Calculated properties

[DFT (r2SCAN)] Ba4ZrO6(10-11) surface (R-3c, no. 167): surface energy = 0.8 J/m2
[band alignment in G0W0 (on r2SCAN's bands)] zincblende GaP(110) surface: G0W0 ionization potential = 6.14 eV, electron affinity χ at the G_0W_0 level = 3.75 eV; vs lab value: ionisation energy 6.01 eV ((110) face), electron affinity 3.74 eV ((110) face, photoemission ionisation energy less the band gap)
[r2SCAN+rVV10, against HSE06's band edges] Ag2HgGeTe2Se2 (C2, no. 5), H_i center: formation energy of H_i⁺ at the VBM = 0.91 eV
[DFT (r2SCAN)] 2H-WSe2 (P63/mmc, no. 194): clamped-ion permittivity ε∞ computed with the r2SCAN functional = 11.71
[DFT (r2SCAN)] Fe5Al2Si (I4/mmm, no. 139): average vacancy-set energy = 0.83 eV
[band alignment (HSE06, as a correction to r2SCAN+U+rVV10)] YMoO3(121) surface (Pnma, no. 62) (remark: about 0.6 eV less on a face of like energy): hole barrier height Φh from GaAs (HSE06, most stable facet) = -0.56 eV, minimum band offset relative to GaAs (HSE06) = -0.56 eV
[r2SCAN+U] KNiIO6(2-1-12) surface (P312, no. 149), non-spin-polarized: surface energy = 0.7 J/m2
[band alignment in G0W0 (on r2SCAN's bands)] Mg3MoO6(11-20) surface (R3, no. 146): G0W0 ionization potential = 8.82 eV, one-shot GW electron affinity at the most stable facet = 4.42 eV
[r2SCAN+U] YBiFe6(BO3)8 (P2, no. 3): bulk modulus = 180 GPa
[DFT (LDA)] ThCr2Si2C (P4/mmm, no. 123): ρ = 8.23 g/cm3, energy above the convex hull of competing phases = -100 meV per atom, DOS at the Fermi level = 0.76 per eV per atom
[DFT (r2SCAN)] Rb3SnBr6 (R-3, no. 148): net magnetization = 0.0 μ_B/atom
[DFT (r2SCAN)] CuAlTeSe (Cc, no. 9): ΔEf = -0.6 eV per atom
[r2SCAN+rVV10] Ag3Ge5P6 (I-43m, no. 217): G = 42 GPa, elastic modulus (E) = 106 GPa
[hybrid DFT (HSE06)] FeIrBr6 (P-31c, no. 163): calculated direct band gap = 1.94 eV
[RPBE] hcp Lu, compare: elements: RPBE equilibrium volume = 30.44 Å³ per atom, RPBE formation energy = 0.000 eV per atom, maximum local magnetic moment (RPBE) = 0.00 Bohr magnetons; vs lab value: volume 29.50 Å³/atom (diffraction)
[DFT (r2SCAN)] Ce2NiRu (P21/c, no. 14): net magnetization = 0.0 μ_B/atom
[r2SCAN+rVV10] Na2Sn2Se3(110) surface (I213, no. 199) (remark: may be polar): surface energy = 0.5 J/m2
[DFT (r2SCAN)] Ti3NbC (C2/m, no. 12), Al_i center: net spin moment change of the simulation cell after inserting one aluminum atom = 0.00 Bohr magnetons
[DFT (r2SCAN)] Ca2AgZn3 (Cm, no. 8): ΔEf = -0.3 eV per atom
[RPBE] InP3(10-14) surface (R-3m, no. 166): electron work function = 4.8 eV
[DFT (r2SCAN)] scheelite-type BaMoO4 (I41/a): ΔEf = -2.8 eV per atom; vs lab value: formation enthalpy -370 kcal/mol (298 K)
[RPBE] Mg2PtGe(0001) surface (P63/mmc, no. 194): DFT (RPBE) adsorption energy for N* = 0.01 eV
[DFT (r2SCAN)] NaCu3Sb2 (R-3m, no. 166): bulk modulus = 51 GPa
[DFT (r2SCAN)] MgZnSn (F-43m, no. 216): minimum anti-site pair energy = 1.10 eV